According to HSE06, MgY2Pd3 in No. 123 (remark: without LO-TO splitting) has a top zone-centre optical mode of 255 1/cm.

According to GFN1-xTB (tight binding), B7NP6 in I-4m2 (remark: without LO-TO splitting) has a top zone-centre optical mode of 862 1/cm.

At the SevenNet-l3i5 (machine-learned potential) level, BaRhCoSn2 in No. 129 (remark: without LO-TO splitting) shows a top zone-centre optical mode of 191 1/cm.

At the PET-OMat-S (machine-learned potential) level, LaCrB4 in No. 65 (remark: without LO-TO splitting) shows a top zone-centre optical mode of 894 1/cm.

In experiments on CS2 (Cmce), the highest zone-centre phonon is 1530 cm⁻¹ (ATR infrared). According to HSE06+D3, CS2 in Pnma (remark: without LO-TO splitting) has a top zone-centre optical mode of 1574 1/cm.

According to PET-OMAD-S (machine-learned potential), NbMoIr6 in No. 187 (remark: without LO-TO splitting) has a top zone-centre optical mode of 242 1/cm.

According to SevenNet-0 (machine-learned potential), ZnHgSb in No. 186 (remark: without LO-TO splitting) has a top zone-centre optical mode of 114 1/cm.

According to SevenNet-0 (machine-learned potential), Y3Tl in Pm-3m (+1.5% biaxial strain in the (111) plane, other dimensions held) (remark: without LO-TO splitting) has a top zone-centre optical mode of 123 1/cm.

Experimentally, SiC (F-43m) has a highest zone-centre phonon of 797.5 cm⁻¹ (3C (zinc blende), 292 K, FTIR reflectance). At the PBEsol level, 3C-silicon carbide in No. 216 (remark: without LO-TO splitting) shows a top zone-centre optical mode of 786 1/cm.

According to PET-OMat-S (machine-learned potential), Au2Pb3 in No. 194 (remark: without LO-TO splitting) has a top zone-centre optical mode of 105 1/cm.

At the EAM (force field) level, Co4Pt3 in No. 139 (remark: without LO-TO splitting) shows a top zone-centre optical mode of 277 1/cm.

According to PET-OMat-S (machine-learned potential), Y3Ru2Al in P4/mmm (remark: without LO-TO splitting) has a top zone-centre optical mode of 228 1/cm.

According to MACE-MPA-0 (machine-learned potential), Ta4Pd in Fmmm (remark: without LO-TO splitting) has a top zone-centre optical mode of 140 1/cm.

At the PET-MAD-S 1.6+D3(BJ) (machine-learned potential) level, Bi4In4Se8TeS3 in Pm (remark: without LO-TO splitting) shows a top zone-centre optical mode of 263 1/cm.

At the r2SCAN+D4 level, C6H8F4Hg2N2 in P-1 (remark: without LO-TO splitting) shows a top zone-centre optical mode of 3217 1/cm.

According to PET-MAD-S 1.6+D3(BJ) (machine-learned potential), C10H8Br2Cl2N2Pt in P-1 (at 4 GPa) (remark: without LO-TO splitting) has a top zone-centre optical mode of 3247 1/cm.

At the PET-OMAD-S (machine-learned potential) level, Ca3MgZn3 in Imm2 (remark: without LO-TO splitting) shows a top zone-centre optical mode of 244 1/cm.

According to PET-MAD-S 1.6 (machine-learned potential), Ag2HgSnS2Te2 in No. 42 (remark: without LO-TO splitting) has a top zone-centre optical mode of 285 1/cm.

According to PET-OMAD-S (machine-learned potential), PbSi6CGe6 in No. 8 (remark: without LO-TO splitting) has a top zone-centre optical mode of 669 1/cm.

According to MACE-MPA-0 (machine-learned potential), Ni11Si5 in No. 221 (remark: without LO-TO splitting) has a top zone-centre optical mode of 365 1/cm.

According to PBEsol, La2ZnPtO6 in No. 148 (remark: without LO-TO splitting) has a top zone-centre optical mode of 652 1/cm.

According to rVV10, C14H10Cl4FeO2S7 in No. 2 (remark: without LO-TO splitting) has a top zone-centre optical mode of 3095 1/cm.

According to PET-MAD-S 1.6 (machine-learned potential), TlCuCdS2 in No. 13 (remark: without LO-TO splitting) has a top zone-centre optical mode of 397 1/cm.

At the PET-MAD-S 1.6+D3(BJ) (machine-learned potential) level, In5Ga3Se7S in No. 156 (remark: without LO-TO splitting) shows a top zone-centre optical mode of 303 1/cm.

According to HSE06, MoPtAl in No. 65 (remark: without LO-TO splitting) has a top zone-centre optical mode of 330 1/cm.

At the PET-OMat-S+D3(BJ) (machine-learned potential) level, C18H16N2O4 in No. 2 (remark: without LO-TO splitting) shows a top zone-centre optical mode of 3147 1/cm.

According to SevenNet-0+D3(BJ) (machine-learned potential), Ba5Bi2OSe in No. 123 (remark: without LO-TO splitting) has a top zone-centre optical mode of 253 1/cm.

At the rev-vdW-DF2 level, AuGaSe2 in No. 166 (remark: without LO-TO splitting) shows a top zone-centre optical mode of 254 1/cm.

At the PET-MAD-S 1.6 (machine-learned potential) level, Cd2LaPt in No. 63 (remark: without LO-TO splitting) shows a top zone-centre optical mode of 134 1/cm.

According to r²SCAN, YAlSi2 in No. 164 (remark: without LO-TO splitting) has a top zone-centre optical mode of 396 1/cm.

At the EAM (force field) level, B2 WMo in Pm-3m (-1% biaxial strain in the (001) plane) (remark: without LO-TO splitting) shows a top zone-centre optical mode of 204 1/cm.

At the MACE-MPA-0 (machine-learned potential) level, Ba3Ti2O7 in No. 44 (remark: without LO-TO splitting) shows a top zone-centre optical mode of 625 1/cm.